| Compound | Space group | Case | experiment | Functional | Theoretical widest gap near the Fermi level [eV] | Theoretical gap between filled and empty levels [eV] |
|---|---|---|---|---|---|---|
| cubic Zn₂HfO₄ | Fd3̄m, No. 227 | neutral vacancy on the oxygen sublattice (VO), 28-atom cell | - | HSE06@PBE | 2.862 | 2.862 |
| tetragonal Li₆O₂ClBr | P4/mmm, No. 123 | - | - | PBE0 | 6.861 | 6.861 |
| rhombohedral Mg₂SSe | R3m, No. 160 | cadmium on the magnesium site (CdMg) (next to 3 S and 1 Se), 1 in 14 | - | HSE06 | 3.591 | 3.591 |
| rhombohedral Mg₂CdZn₂O₅ | R3m, No. 160 | neutral vacancy on the oxygen sublattice (VO) (site 2 of 5), 30-atom cell | - | HSE06@PBE | 0.920 | 0.920 |
| InGaAl2O6 | R3 | - | - | LDA | 2.791 | 2.791 |
| trigonal MgZn₂O₃ | P3m1, No. 156 | copper on the zinc site (CuZn) (site 1 of 4), 1 in 12 | MgZn2O3 (alloy, P63mc): band gap 3.99 eV (film, optical transmission) | BLYP | 0.864 | 0.000 |
| monoclinic hafnia | P2₁/c, No. 14 | neutral vacancy on the oxygen sublattice (VO) (3-fold site), 24-atom cell | undoped HfO2 (monoclinic, P21/c): band gap 5.8 eV | HSE06@PBE | 3.574 | 1.910 |
| trigonal Sc₂Ge₂Te₅ | P3̄m1, No. 164 | neutral germanium antisite on the scandium site (GeSc), 36-atom cell | - | r²SCAN+rVV10 | 0.746 | 0.000 |